[GGA-PBEsol] ordered LiAgSe₀.₅Te₀.₅ (P4mm): theoretical lowest direct band-gap energy E_dir = 0.271 eV
[PBE+D3(BJ)] ordered WSe₁.₇₅S₀.₂₅ (Cm): theoretical lowest direct band-gap energy E_dir = 1.200 eV
[HSE06@PBE] Cs3Bi7Se12 (Cm), -1% uniaxial strain along [100]: theoretical lowest direct band-gap energy E_dir = 1.032 eV
[GGA-PBEsol] KBiS2 (R-3m): theoretical lowest direct band-gap energy E_dir = 1.725 eV; vs observed: KBiS2 (alloy, Fm-3m): band gap 1.23 eV (diffuse reflectance)
[rSCAN] KAlSnO4 (P31c): theoretical lowest direct band-gap energy E_dir = 3.336 eV
[LDA] ScAlN2 (P3m1): theoretical lowest direct band-gap energy E_dir = 3.002 eV
[GW (G₀W₀@PBE)] mercury thiogallate (P-42m): theoretical lowest direct band-gap energy E_dir = 1.973 eV; vs observed: HgGa2S4 (thiogallate, I-4): smallest direct gap 2.84 eV (300 K, optical)
[HSE06@PBE] ordered Cd₀.₂₅Zn₀.₇₅S₀.₅Se₀.₅ (P3m1): theoretical lowest direct band-gap energy E_dir = 1.592 eV
[GW (G₀W₀@PBE)] ordered In₀.₅Ga₀.₅S (P-6m2): theoretical lowest direct band-gap energy E_dir = 1.879 eV
[HSE06@PBE] cadmium telluride (P6₄22): theoretical lowest direct band-gap energy E_dir = 0.894 eV; vs observed: CdTe (F-43m): band gap 1.4 eV (298 K, direct)
[GGA-PBE] GaAl2N3 (P3m1), +1.5% biaxial strain in the (10-10) plane, other dimensions held: theoretical lowest direct band-gap energy E_dir = 2.503 eV; vs observed: GaAl2N3 (alloy, P63mc): band gap 4.87 eV (film, optical transmittance and reflectance)
[PBE0@PBE] ZrAsBr, atomically thin sheet, +2.4% uniaxial strain in its plane, at right angles to a shortest lattice vector, other dimensions held: theoretical lowest direct band-gap energy E_dir = 3.154 eV
[vdW-DF-C09] Sc2Ge2Te5 (P-3m1), -1.2% uniaxial strain along [0001]: theoretical lowest direct band-gap energy E_dir = 0.701 eV
[LDA] GaAl3As4 (R3m): theoretical lowest direct band-gap energy E_dir = 1.238 eV; vs observed: Ga0.25Al0.75As (alloy, F-43m): smallest direct gap 2.42 eV (300 K, Schottky barrier photoresponse)
[rVV10] 12R-lead(II) iodide: theoretical lowest direct band-gap energy E_dir = 1.978 eV; vs observed: PbI2 (P-3m1): band gap 2.53 eV (low temperature, exciton energy plus binding energy, exciton spectroscopy)
[HSE06@PBE] cerussite (lead carbonate) (Pnma), +2% biaxial strain in the (001) plane: theoretical lowest direct band-gap energy E_dir = 4.942 eV; vs observed: unstrained PbCO3 (Pnma): band gap 4.4 eV
[HSE03] tin monoselenide, atomically thin sheet: theoretical lowest direct band-gap energy E_dir = 1.045 eV
[mBJ] Hf4CoIr3Sb4 (P-43m), -1.5% uniaxial strain along [111]: theoretical lowest direct band-gap energy E_dir = 1.151 eV
[LDA] Ge3SiO8 (Immm), -3.6% uniaxial strain along [100], other dimensions held: theoretical lowest direct band-gap energy E_dir = 3.357 eV
[GGA-PBE] ordered ZnSe₀.₄Te₀.₆ (I-4m2): theoretical lowest direct band-gap energy E_dir = 0.887 eV
[HSE06] cubic cesium germanium triiodide, on the lattice of RbGeI3: theoretical lowest direct band-gap energy E_dir = 0.498 eV; vs observed: unstrained CsGeI3 (R3m): band gap 1.6 eV
[GW (G₀W₀@LDA)] ordered W₀.₅Mo₀.₅Se₀.₅S₀.₅Te (P3m1) (remark: doubtful): theoretical lowest direct band-gap energy E_dir = 1.151 eV
[PBE0@PBE] α-sodium hydroxide: theoretical lowest direct band-gap energy E_dir = 5.568 eV
[GGA-PBEsol] LuAl₂BO₆ (R32): theoretical lowest direct band-gap energy E_dir = 3.592 eV